* α-Cd3P2 (P42/nmc): B3LYP volume 25.4 Å³/atom; vs expt.: Cd3P2 (Pn-3m): volume 22.25 Å³/atom (diffraction)
* pyrite-type SiP2 (Pa-3): revPBE+D3 volume 14.8 Å³/atom; vs expt.: volume 15.36 Å³/atom (diffraction)
* distorted-rutile NbO2 (I41/a, No. 88): rVV10 volume 12.1 Å³/atom; vs expt.: volume 11.72 Å³/atom (diffraction)
* AlB2-type MgB2: r²SCAN+rVV10 volume 9.5 Å³/atom; vs expt.: volume 9.68 Å³/atom (diffraction)
* NiAs-type PtSn (P63/mmc): HSE06+D3 volume 19.4 Å³/atom; vs expt.: volume 19.78 Å³/atom (diffraction)
* hemimorphite (Zn4Si2O7(OH)2·H2O): r²SCANh volume 11.4 Å³/atom; vs expt.: volume 11.53 Å³/atom (diffraction)
* hexagonal NbAu2 intermetallic (P6/mmm, No. 191): rev-vdW-DF2 volume 17.2 Å³/atom; vs expt.: volume 16.89 Å³/atom (diffraction)
* hexagonal titanium aluminum carbide (Ti3AlC2) (P63/mmc, No. 194): rVV10 volume 12.9 Å³/atom
* zvyagintsevite (Pd3Pb): PBEsol volume 16.5 Å³/atom; vs expt.: volume 16.16 Å³/atom (diffraction)
* orthorhombic LiEuPSe4 (Ama2, No. 40): rev-vdW-DF2 volume 24.9 Å³/atom
* scheelite-type HfGeO4: rVV10 volume 10.8 Å³/atom; vs expt.: volume 10.34 Å³/atom (diffraction)
* L12 ZrRh3: r²SCAN0 volume 14.8 Å³/atom; vs expt.: volume 14.68 Å³/atom (diffraction)
* szomolnokite (FeSO4·H2O) (C2/c): r²SCAN+U, at 300 K with vibrations volume 10.3 Å³/atom; vs expt.: volume 10.12 Å³/atom (diffraction)
* cubic chromium carbide (Cr23C6) (Fm-3m, No. 225): r²SCAN+rVV10 volume 10.3 Å³/atom; vs expt.: volume 10.41 Å³/atom (diffraction)
* cubic perovskite CaZrO3: PET-MAD (a learned potential that was trained on r²SCAN), at its own relaxed structure and not DFT's volume 13.9 Å³/atom; vs expt.: volume 12.99 Å³/atom (diffraction)
* strontianite (SrCO3): optB88-vdW volume 12.9 Å³/atom; vs expt.: volume 12.84 Å³/atom (diffraction)
* orthorhombic barium bismuth indium sulfide (Ba2BiInS5) (Cmc21, No. 36): r²SCAN+D4 volume 27.4 Å³/atom; vs expt.: volume 27.36 Å³/atom (293 K, diffraction)
* trigonal europium cadmium phosphide (EuCd2P2) (P-3m1, No. 164): r2SCAN volume 23.1 Å³/atom
* Ba2InSbSe5 (Cmc21): BEEF-vdW volume 31.7 Å³/atom; vs expt.: volume 29.56 Å³/atom (153 K, diffraction)
* β-K3AlF6: vdW-DF2 volume 15.9 Å³/atom
* chalcocyanite (CuSO4): r²SCAN+U volume 11.3 Å³/atom; vs expt.: volume 11.30 Å³/atom (diffraction)
* Heusler Fe2VSn: PBEsol volume 13.0 Å³/atom; vs expt.: volume 13.23 Å³/atom (diffraction)
* orthorhombic chromium carbide (Cr3C2) (Pnma, No. 62): r²SCAN+rVV10 volume 8.8 Å³/atom; vs expt.: volume 8.98 Å³/atom (diffraction)
* monoclinic K2EuSiSe5 (P21/c, No. 14): optB86b-vdW volume 27.8 Å³/atom; vs expt.: volume 28.44 Å³/atom (171 K, diffraction)